NbAs (I41md): calculated and measured properties

Highest zone-center phonon (calculated without LO-TO splitting)
- calculated, rSCAN: 268 cm⁻¹
- calculated, DFT (LDA): 275.8 cm⁻¹
- calculated, SevenNet-l3i5 (machine-learned potential): 245.5 cm⁻¹
- calculated, AM05: 270.1 cm⁻¹
- calculated, PET-OMAD-S+D3(BJ) (machine-learned potential): 293.7 cm⁻¹
- calculated, PET-OMat-S+D3(BJ) (machine-learned potential): 288.3 cm⁻¹
- calculated, SevenNet-0 (machine-learned potential): 216.8 cm⁻¹
- calculated, PET-OMAD-S (machine-learned potential): 271.5 cm⁻¹
- calculated, DFT-PBE: 258.1 cm⁻¹
- calculated, DFT-PBEsol: 271.9 cm⁻¹
- calculated, optB86b-vdW: 259.6 cm⁻¹
- calculated, PET-MAD-S 1.6 (machine-learned potential): 270.5 cm⁻¹
- calculated, optB88-vdW: 265.2 cm⁻¹
- calculated, DFT (r2SCAN): 268 cm⁻¹
- expt.: 268.2 cm⁻¹ (non-centrosymmetric body-centred tetragonal (NbAs type), single crystal, 300 K, polarized micro-Raman)
- expt.: 275 cm⁻¹ (body-centred tetragonal, non-centrosymmetric (C4v), single crystal, 300 K, Raman spectroscopy)
- expt.: 268 cm⁻¹ (at room temperature, by Raman spectroscopy, on a single crystal)

Volume
- calculated, DFT (r2SCAN): 17.58 Å³/atom
- calculated, DFT-PBEsol: 17.15 Å³/atom
- calculated, hybrid DFT (HSE06): 17.25 Å³/atom
- calculated, SevenNet-0 (machine-learned potential): 17.99 Å³/atom
- calculated, MACE-MPA-0 (machine-learned potential): 17.46 Å³/atom
- calculated, revTPSS: 17.27 Å³/atom
- calculated, DFT (LDA): 16.89 Å³/atom
- calculated, DFT-PBE: 17.73 Å³/atom
- calculated, vdW-DF3-opt2: 17.41 Å³/atom
- calculated, SCAN: 17.31 Å³/atom
- calculated, PBE+D3(BJ)-ATM: 17.2 Å³/atom
- calculated, CHGNet 0.3.0 (machine-learned potential): 17.87 Å³/atom
- calculated, N12: 16.7 Å³/atom
- calculated, revPBE0: 17.28 Å³/atom
- expt.: 17.39 Å³/atom (diffraction)

Band gap
- calculated, hybrid DFT (HSE06): 0.00 eV
- calculated, HSE12: 0.00 eV
- calculated, DFT (r2SCAN): 0.00 eV
- calculated, mBJ: 0.00 eV
- calculated, LDA (VWN): 0.00 eV
- calculated, DFT-PBE: 0.00 eV
- calculated, optB88-vdW: 0.00 eV
- calculated, AM05: 0.00 eV
- calculated, HSEsol: 0.00 eV
- calculated, rVV10: 0.00 eV
- calculated, BEEF-vdW: 0.00 eV
- calculated, PBE+D3(BJ)-ATM: 0.00 eV
- calculated, DFT (LDA): 0.00 eV
- calculated, DFT-PBEsol: 0.00 eV
- expt.: 0 eV (metallic, no gap)